At the r²SCAN, of the electrons alone, at long wavelengths level, triclinic Ca₂Zr₇O₁₆ in P1, triclinic shows an optical anisotropy Δn of 0.055 and an optical index n of 2.134. At the r²SCAN+U level, CsRbNi2Cr3O12 in P213 shows a G of 37 GPa and a Young's modulus of elasticity of 91 GPa. At the r2SCAN meta-GGA level, LiSc2O3 in I4/mmm shows a G of 112 GPa and a Young's modulus of elasticity of 276 GPa. At the r2SCAN meta-GGA level, tetragonal CaCu₄N₂ in P4₂/mnm, tetragonal shows a √⟨v_F²⟩ of 3.03 10⁵ m/s, an intraband plasma frequency for a-axis polarisation of 2.16 eV, a ħω_p,b of 2.16 eV and a plasma frequency ω_p along c of 3.92 eV. At the r²SCAN+rVV10 level, AgBiSnSe3 in P3m1 shows a net magnetic moment μ of 0.00 μ_B/atom. According to r²SCAN+rVV10, LiGaAlSnSb in R3m has a formation energy from the elements of -0.24 eV per atom. At the r2SCAN meta-GGA level, the (100) surface of Be2PdSe2S in P-4m2 shows a surface energy σ of 0.69 J/m². According to r2SCAN meta-GGA, monoclinic MgAu₂O₄ in P2₁/c, monoclinic has a net magnetic moment μ of 0.00 μ_B/atom. Measurements on LaPdSi3 (I4mm) find an electron–phonon coupling constant of 0.51 (polycrystal, by McMillan's formula, from Tc and Debye temperature). At the linear response in PBEsol level, tetragonal LaPdSi₃ in I4mm, tetragonal shows a λ_e-ph of 0.39. According to GGA-PBEsol, Hf3NH4 in R-3m has a G of 60 GPa and a Young's modulus of elasticity of 162 GPa. At the r2SCAN meta-GGA level, monoclinic HfZrCu in C2/m, monoclinic shows a formation energy from the elements of -0.14 eV per atom. At the r2SCAN meta-GGA level, orthorhombic Th₂VN₃ in Immm, orthorhombic shows a cell volume per atom of 14.8 Å³ per atom. According to Boltzmann equation in the hybrid HSE06, trigonal BaMgPdPtO₆ in P3̄1m, trigonal (temperature: 300) has a HSE06-BTE ⟨κ_l⟩ at 300 K of 11.30 W/(m·K), a smallest principal value of the lattice thermal conductivity tensor at 300 K (HSE06) of 2.56 W/(m·K), a κ_lat anisotropy (most conductive over least conductive direction) at T = 300 K in HSE06 of 6.1, a mean relative phonon linewidth at 300 K (HSE06) of 0.9 % and a κ_C/(κ_P + κ_C) at 300 K (phonon BTE, HSE06) of 2.42 %. According to r2SCAN meta-GGA, tetragonal Be₂PdO₃ in P4₂/mmc, tetragonal has a cell volume per atom of 8.6 Å³ per atom. According to r2SCAN meta-GGA, a (001)-oriented monoclinic K₄TaNb₃O₈F₈ surface in P2/c, monoclinic has an ionization energy of 4.89 eV. As measured, AgI (wurtzite, P63mc) has a band gap of 2.8 eV (300 K). At the DD-r²SCANH with spin-orbit coupling level, trigonal AgI in P3₂21, trigonal shows a calculated VBM–CBM gap of 2.42 eV. At the r2SCAN meta-GGA level, orthorhombic Al₃BC in Pnma, orthorhombic shows a volumetric mass density of 2.86 g/cm³, a signed distance to the hull of all other phases (positive above) of -75 meV/atom and a cohesive energy (E_coh) of 5.11 eV per atom. At the r²SCAN+U with independent particles and r²SCAN+U's gap, where absorption reaches 1 per μm level, WMo2O6 in P42/mnm (remark: by direct transitions alone, 0.43 eV above the indirect gap) shows an E(α = 1 μm⁻¹) of 1.94 eV. According to r2SCAN meta-GGA, tetragonal ZnGa₂GeP₄ in I4̄2m, tetragonal (temperature: 300, grain: 20) has a phonon thermal conductivity along the c axis at 300 K from r2SCAN Boltzmann transport calculations of 57.16 W/(m·K). At the r2SCAN meta-GGA level, Ca2OCl2 in P21/c shows a vertical energy gap from the conduction band edge to the next band up of 0.80 eV, a minimum energy spacing between the highest and second-highest valence bands near the band edge of 0.00 eV, a m_h* along the lightest direction of 3.30 m_e, a m_h* along the heaviest direction of 20.84 m_e, a depth of the highest opposite-spin valence state below the valence band maximum of 0.00 eV and a separation ΔE between the top valence band and the next lower band at the hole band edge of 0.01 eV. According to HSE06 hybrid DFT, Al3SnGeSb3 in R3m has a calculated VBM–CBM gap of 0.92 eV. According to r2SCAN meta-GGA, rhombohedral Li₃Nb₃MoRu₄Ge₄ in R3m, rhombohedral (temperature: 300) has a lattice contribution to the thermal conductivity at 300 K, maximized over direction (Boltzmann equation, r2SCAN functional) of 19.79 W/(m·K), an isotopically pure average lattice thermal conductivity at 300 K (r2SCAN, BTE) of 19.98 W/(m·K), a τ_4ph⁻¹/τ_tot⁻¹ for heat-carrying modes (r2SCAN-BTE, T = 300 K) of 4.6 %, a r2SCAN BTE mean free path Λ_50 at 50% thermal conductivity accumulation at 300 K of 51.9 nm, a r2SCAN phonon thermal conductivity in the a direction at 300 K from Boltzmann transport theory of 19.79 W/(m·K) and a r2SCAN lattice thermal conductivity κ_L in the b direction at 300 K from the phonon Boltzmann equation of 19.79 W/(m·K). According to r²SCAN+rVV10, rhombohedral TlInSe₂ in R3̄m, rhombohedral has a r2SCAN phonon thermal conductivity in the a direction at 300 K from Boltzmann transport theory of 1.16 W/(m·K), a r2SCAN lattice thermal conductivity κ_L in the b direction at 300 K from the phonon Boltzmann equation of 1.16 W/(m·K), a phonon thermal conductivity along the c axis at 300 K from r2SCAN Boltzmann transport calculations of 0.81 W/(m·K), a r2SCAN BTE mean free path Λ_50 at 50% thermal conductivity accumulation at 300 K of 3.2 nm, an isotopically pure average lattice thermal conductivity at 300 K (r2SCAN, BTE) of 1.05 W/(m·K) and a τ_4ph⁻¹/τ_tot⁻¹ for heat-carrying modes (r2SCAN-BTE, T = 300 K) of 16.3 %. According to r²SCAN's bands fitted to HSE06's (with spin-orbit coupling), Pb4MgSe5 in C2/m (temperature: 600, bands: hse06, doping: 19) has a signed HSE06+SOC energy gap of the underlying bands (negative = overlap) of 0.54 eV. At the r2SCAN meta-GGA level, rhombohedral CoGaV₃Se₈ in R3m, rhombohedral (remark: without scattering by spins) shows a r2SCAN phonon thermal conductivity in the a direction at 300 K from Boltzmann transport theory of 6.06 W/(m·K), a r2SCAN lattice thermal conductivity κ_L in the b direction at 300 K from the phonon Boltzmann equation of 6.06 W/(m·K), a phonon thermal conductivity along the c axis at 300 K from r2SCAN Boltzmann transport calculations of 4.36 W/(m·K), an isotopically pure average lattice thermal conductivity at 300 K (r2SCAN, BTE) of 5.55 W/(m·K) and a lattice contribution to the thermal conductivity at 300 K, maximized over direction (Boltzmann equation, r2SCAN functional) of 6.06 W/(m·K). According to GGA-PBEsol, Na2BaCaTa4O12 in Immm has a G of 101 GPa and a Young's modulus of elasticity of 249 GPa. At the r2SCAN meta-GGA level, monoclinic Co₂Al₄O₉ in C2/m, monoclinic shows a cell volume per atom of 9.3 Å³ per atom. According to TASK, orthorhombic BeSiN₂ in Pmc2₁, orthorhombic has a calculated TASK lowest direct band gap minus fundamental band gap of 0.59 eV. According to derived from AMSET without the carriers' screening of phonons (r²SCAN's bands fitted to HSE06's, with spin-orbit coupling), and from the phonons' Boltzmann equation (r²SCAN), monoclinic Cu₂CdSiTeSe₃ in Cm, monoclinic has a maximum p-type thermoelectric figure of merit at 300 K (calculated κ_L) of 0.08. At the r²SCAN+U level, TiV5O8 in Cm shows a volumetric mass density of 4.67 g/cm³ and a signed distance to the hull of all other phases (positive above) of 37 meV/atom. At the r2SCAN meta-GGA level, monoclinic VWO₄ in C2/m, monoclinic shows a K_0 of 253 GPa. According to full matrix elements in PBEsol, on HSE06's bands, In2GaAlSe4 in P3m1 (carriers: electrons) has an electron mobility calculated with full electron–phonon matrix elements of 530 cm² V⁻¹ s⁻¹.